Compound	Symmetry	System	Theory	Remark	Result	experimental value
rhombohedral ordered Cd0.2Mg0.8S0.6Se0.4	#160	-	DFT (r2SCAN)	-	cell volume per atom 24.6 Å³/atom	-
tetragonal ordered CdS0.5Te0.5	#115	-	DFT (PBEsol)	-	shear modulus (VRH average) 15.34 GPa; E_Hill 41.80 GPa; stiffness matrix element C11 78.37 GPa; stiffness matrix element C12 30.75 GPa; stiffness matrix element C13 44.15 GPa	-
tetragonal TaMoCuAl5	#123	-	DFT-LDA	doubtful: it includes the strain energy of another functional's geometry	heat of formation -0.24 eV/atom	-
bcc tantalum	-	-	PBE+SOC	-	cell volume per atom 18.3 Å³/atom	volume 18.01 Å³/atom (diffraction)
tetragonal CoNiCu2	#99	-	DFT (PBE)	-	cell volume per atom 11.4 Å³/atom	-
CsCl-type ScRu	-	at a pressure of 8 GPa	DFT (PBE)	-	cell volume per atom 15.7 Å³/atom	ScRu (Pm-3m) at ambient pressure: volume 16.43 Å³/atom (diffraction)
InGaSe2	P4/mmm	-	SevenNet-l3i5 (machine-learned potential)	-	shear modulus (VRH average) 20.68 GPa; E_Hill 54.07 GPa; stiffness matrix element C11 72.57 GPa; stiffness matrix element C12 39.86 GPa; stiffness matrix element C13 27.26 GPa; stiffness matrix element C33 87.64 GPa	-
T2-MgAl2C2	-	under biaxial strain of +2.4% in the (0001) plane	GW (G0W0@PBE)	-	calculated band gap E_g 2.20 eV	-